First-principles data

Formula  Space group  Case  Method  Remark  Result  experiment
cuprite-type gold(I) oxide  -  -  PBEsol  doubtful  V/N 17 Å3/atom  -
L12 Ni3Pt  Pm-3m  -  LDA  -  incompressibility 267 GPa  -
monoclinic KNaH₂Te₂  Pm  uniaxial strain ε = +2.4% along [010]  PBE  -  longest Na bond length in the first coordination shell 4.039 Å; avg. transverse strain εT -0.504 %  -
trigonal Ga₂NAs  P3m1  -  PBE  -  mean density of states in a window of roughly ±0.4 eV centred on EF 0.114 states/eV per atom  -
rhombohedral Bi₃Se₄  R-3m  uniaxial strain ε = +1.6% along [1-100]  PBE+D3(BJ)  -  V/N 28 Å3/atom  unstrained Bi3Se4 (R-3m): volume = 29.67 Å³/atom (diffraction)
hexagonal B₂NAs  P-6m2  -  HSE06@PBE  -  computed band gap Eg 0.6 eV  -
K3NaCrCl6  R-3m  -  LDA  -  V/N 26 Å3/atom  -
trigonal Bi₂TeSe  P3m1  -  SevenNet-0+D3(BJ) (machine-learned potential)  -  V/N 31 Å3/atom  -
tetragonal FeCo₂Ni  P4/mmm  +0.5% equibiaxial strain in (100)  PBEsol  -  V/N 11 Å3/atom  -
Mn3AlC  Pm-3m  -  PBE  -  V/N 11 Å3/atom  -
monoclinic MoCrSi₂  P2₁  -  vdW-DF  -  V/N 14 Å3/atom  -
Bi2Sb4SeTe8  Cm  +4.5% biaxial strain in the (100) plane, other dimensions held  r²SCAN+D3(BJ)  -  average nearest-neighbor distance 3.013 Å; shortest center-to-vertex distance in the Sb coordination polyhedron 2.721 Å; longest Sb bond length in the first coordination shell 3.294 Å  -